Calculated properties

According to LDA, hexagonal close-packed iridium (+3.6% biaxial strain in the (11-20) plane) has a density of states within about 0.2 eV of the Fermi level of 1.284 states/eV per atom and a mean Fermi velocity of 5.049 10⁵ m/s.
At the LAK level, HfTiNbN3 (space group I4mm) (at 1.5 GPa) shows a density of states within about 0.2 eV of the Fermi level of 0.309 states/eV per atom.
According to HSE06, CdAu2Al (space group Cm) has a density of states within about 0.2 eV of the Fermi level of 0.213 states/eV per atom and a mean Fermi velocity of 11.80 10⁵ m/s.
According to PBEsol, AlVHf (space group P4/nmm, tetragonal) (on the lattice of HfVGa) has a density of states within about 0.2 eV of the Fermi level of 0.892 states/eV per atom, a Drude plasma energy (mean over directions) of 4.287 eV, a Drude plasma energy (in the basal plane) of 4.637 eV, a Drude plasma energy (along c) of 3.484 eV, a resistivity times mean free path, ρλ (mean over directions) of 10.14 10⁻¹⁶ Ω m² and a resistivity times mean free path, ρλ (in the basal plane) of 8.476 10⁻¹⁶ Ω m².
According to LDA, Ta₂SiP₃ (space group P4̄m2, tetragonal) has a density of states within about 0.2 eV of the Fermi level of 0.260 states/eV per atom.
At the r2SCAN level, CaGeN (space group P4/nmm, tetragonal) (+2% uniaxial strain along [001]) shows a density of states within about 0.2 eV of the Fermi level of 0.166 states/eV per atom, an energy relative to the unstrained cell of 5.108 meV/atom and a uniaxial stress, positive in tension of 4.979 GPa.
At the r2SCAN+rVV10 level, V2InN (space group P63/mmc) (on the lattice of Ti2InN) shows a density of states within about 0.2 eV of the Fermi level of 0.872 states/eV per atom.
At the LDA level, Pd5GaSe (space group P4/mmm) shows a density of states within about 0.2 eV of the Fermi level of 0.552 states/eV per atom.
At the HSE06 level, SnTiCu (space group P6₃mc, hexagonal) shows a density of states within about 0.2 eV of the Fermi level of 0.373 states/eV per atom.
According to HSEsol, ZnPd₂Au (space group I4/mmm, tetragonal) has a density of states within about 0.2 eV of the Fermi level of 0.198 states/eV per atom and a mean Fermi velocity of 11.46 10⁵ m/s.
According to rev-vdW-DF2, ZnCoMn₂ (space group P4mm, tetragonal) (-0.75% biaxial strain in the (100) plane) has a density of states within about 0.2 eV of the Fermi level of 1.022 states/eV per atom, a mean Fermi velocity of 1.647 10⁵ m/s, a spin polarisation near the Fermi level of 16.69 % and a largest spin moment on one atom of 3.210 μB.
As measured, unstrained FeGe2 (tetragonal Al2Cu type, I4/mcm) has an ordered moment of 1.2 μB (for Fe). At the r2SCAN level, FeGe2 (space group I4/mcm) (-2.4% uniaxial strain along [001]) shows a density of states within about 0.2 eV of the Fermi level of 0.390 states/eV per atom, a spin polarisation near the Fermi level of -5.47 %, a largest spin moment on one atom of 1.946 μB, an energy relative to the unstrained cell of 6.821 meV/atom and a uniaxial stress, positive in tension of -6.658 GPa.
At the HSE12s level, TaIr2Ni (space group P4/mmm) shows a density of states within about 0.2 eV of the Fermi level of 0.642 states/eV per atom and a mean Fermi velocity of 3.461 10⁵ m/s.
According to HSE06, molybdenum phosphide (MoP) (space group P6̄m2, hexagonal) (+0.8% uniaxial strain along [1-100]) has a density of states within about 0.2 eV of the Fermi level of 0.293 states/eV per atom, a mean Fermi velocity of 7.772 10⁵ m/s, an energy relative to the unstrained cell of 0.956 meV/atom and a uniaxial stress, positive in tension of 2.663 GPa.
According to LDA, Ru₃TaGe₂ (space group P4/mmm, tetragonal) (+0.8% uniaxial strain along [001]) has a density of states within about 0.2 eV of the Fermi level of 0.590 states/eV per atom.
At the HSE06 level, InCuNi₂ (space group P4/mmm, tetragonal) shows a density of states within about 0.2 eV of the Fermi level of 0.236 states/eV per atom and a mean Fermi velocity of 6.701 10⁵ m/s.